Computed values

compound  space group  case  method  remark  result  experiment
TiO2(B)  C2/m  +3.6% uniaxial strain along [001]  Buckingham (force field)  -  energy relative to the unstrained cell 7.724 meV/atom; uniaxial stress, positive in tension 6.038 GPa  -
Zn₂SSe  -  2D form  PET-OMat-S (machine-learned potential)  -  lowest optical phonon at the zone centre (negative if imaginary) -41.61 cm⁻¹  -
ZrNb₂C₃  P3̄m1  -  PBEsol  -  volume 11.5 Å³/atom  -
GaS  P63mc  +2.25% shear strain between [1-100] and [11-20]  LDA  doubtful  mean electron mass 0.42 m_e  -
YTaO₄  P4̄m2  at 4 GPa  PBE0@PBE  -  theoretical smallest direct gap 5.417 eV  YTaO4 (C2/c) at ambient pressure: band gap = 5.0 eV (transmittance)
LiRh₃  Imm2  +1.6% biaxial strain in the (100) plane  PBE  -  volume 13.9 Å³/atom  -
Sb₆SSe₄Te₄  -  2D form  PBEsol  -  theoretical band gap 0.64 eV  -
Al₃PAsSb  Imm2  -  PET-MAD-S 1.6+D3(BJ) (machine-learned potential)  -  bulk modulus 66 GPa  -